First-principles data

Q: What does PBEsol+DMFT at 600 K, paramagnetic give for trigonal K3NaFe2O8 (P-3m1)?
A: The largest instantaneous local moment along one axis by DMFT is 2.23 μB, the paramagnet's largest lasting local moment along one axis by DMFT is 1.63 μB and the gap of the paramagnet by DMFT is 0.9 eV.

Q: What does r²SCAN+DMFT at 600 K, paramagnetic give for monoclinic Ni2V2O7 (P21/c)?
A: The largest instantaneous local moment along one axis by DMFT is 1.89 μB, the paramagnet's largest lasting local moment along one axis by DMFT is 1.83 μB and the gap of the paramagnet by DMFT is 3.08 eV.

Task: estimate the PBEsol+DMFT at 600 K, paramagnetic result for Ba3Fe2Ga2Al2O12 (P21).
Answer: largest instantaneous local moment along one axis by DMFT 4.70 μB, paramagnet's largest lasting local moment along one axis by DMFT 4.67 μB and gap of the paramagnet by DMFT 4.45 eV

Q: What does PBEsol+DMFT at 600 K, paramagnetic give for Ni2ZrO4 (Fd-3m)?
A: The largest instantaneous local moment along one axis by DMFT is 1.91 μB, the paramagnet's largest lasting local moment along one axis by DMFT is 1.87 μB and the gap of the paramagnet by DMFT is 4.84 eV.

Task: estimate the r²SCAN+DMFT at 600 K, paramagnetic result for MgV4O10 (P-1).
Answer: largest instantaneous local moment along one axis by DMFT 1.54 μB and paramagnet's largest lasting local moment along one axis by DMFT 0.96 μB

Task: estimate the r²SCAN+DMFT at 600 K, paramagnetic result for Magnéli phase V3O5 (P2/c).
Answer: largest instantaneous local moment along one axis by DMFT 2.16 μB and paramagnet's largest lasting local moment along one axis by DMFT 1.93 μB

Task: estimate the PBEsol+DMFT at 600 K, paramagnetic result for spinel MnFe2O4.
Answer: largest instantaneous local moment along one axis by DMFT 4.80 μB, paramagnet's largest lasting local moment along one axis by DMFT 4.78 μB and gap of the paramagnet by DMFT 4.56 eV
In experiments on MnFe2O4 (Fd-3m), the optical gap is 1.5 eV (nanostructure, 6 nm, diffuse reflectance).

Q: What does PBEsol+DMFT at 600 K, paramagnetic give for Li2MnSi2O6 (Fdd2)?
A: The largest instantaneous local moment along one axis by DMFT is 4.86 μB, the paramagnet's largest lasting local moment along one axis by DMFT is 4.84 μB and the paramagnet's gap by DMFT is 5.2 eV.

Task: estimate the r²SCAN+DMFT at 600 K, paramagnetic result for monoclinic CoV2O6.
Answer: largest instantaneous local moment along one axis by DMFT 2.86 μB, paramagnet's largest lasting local moment along one axis by DMFT 2.82 μB and gap of the paramagnet by DMFT 2.46 eV

Q: What does PBEsol+DMFT at 600 K, paramagnetic give for Mg3MnO4 (I4/mmm)?
A: The largest instantaneous local moment along one axis by DMFT is 4.84 μB, the paramagnet's largest lasting local moment along one axis by DMFT is 4.82 μB and the gap of the paramagnet by DMFT is 3.56 eV.

Task: estimate the r²SCAN+DMFT at 600 K, paramagnetic result for NiAsO3 (P1).
Answer: largest instantaneous local moment along one axis by DMFT 1.92 μB, paramagnet's largest lasting local moment along one axis by DMFT 1.89 μB and gap of the paramagnet by DMFT 4.4 eV

Task: estimate the PBEsol+DMFT at 600 K, paramagnetic result for Zr2MoO6 (P-1).
Answer: largest instantaneous local moment along one axis by DMFT 2.18 μB, paramagnet's largest lasting local moment along one axis by DMFT 1.82 μB and gap of the paramagnet by DMFT 0.57 eV

Q: What does PBEsol+DMFT at 600 K, paramagnetic give for tetragonal CrTiSbO6 (P42nm)?
A: The largest instantaneous local moment along one axis by DMFT is 3.08 μB, the paramagnet's largest lasting local moment along one axis by DMFT is 2.94 μB and the gap of the paramagnet by DMFT is 2.01 eV.

Task: estimate the r²SCAN+DMFT at 600 K, paramagnetic result for monoclinic Cs7Ni4F15 (P21/c).
Answer: largest instantaneous local moment along one axis by DMFT 1.95 μB and paramagnet's largest lasting local moment along one axis by DMFT 1.94 μB

Task: estimate the r²SCAN+DMFT at 600 K, paramagnetic result for n = 3 Ruddlesden-Popper Ca4Ti3O10.
Answer: largest instantaneous local moment along one axis by DMFT 1.14 μB and paramagnet's largest lasting local moment along one axis by DMFT 0.03 μB

Q: What does PBEsol+DMFT at 600 K, paramagnetic give for Mg2Mn3O8 (C2/m)?
A: The largest instantaneous local moment along one axis by DMFT is 3.16 μB, the paramagnet's largest lasting local moment along one axis by DMFT is 2.96 μB and the gap of the paramagnet by DMFT is 2.19 eV.

Task: estimate the PBEsol+DMFT at 600 K, paramagnetic result for orthorhombic GdCrB4 (Pbam).
Answer: largest instantaneous local moment along one axis by DMFT 1.99 μB, paramagnet's largest lasting local moment along one axis by DMFT 0.43 μB and gap of the paramagnet by DMFT 0.0 eV

Task: estimate the PBEsol+DMFT at 600 K, paramagnetic result for monoclinic HfV2O6 (C2/m).
Answer: largest instantaneous local moment along one axis by DMFT 1.58 μB, paramagnet's largest lasting local moment along one axis by DMFT 1.00 μB and gap of the paramagnet by DMFT 0.83 eV

Q: What does PBEsol+DMFT at 600 K, paramagnetic give for Sr2NiMoO6 (I4/m)?
A: The largest instantaneous local moment along one axis by DMFT is 1.89 μB, the paramagnet's largest lasting local moment along one axis by DMFT is 1.84 μB and the gap of the paramagnet by DMFT is 2.04 eV.
When Sr2NiMoO6 (I4/m) is measured, the band gap is 2.1 eV (nanostructure, optical absorption).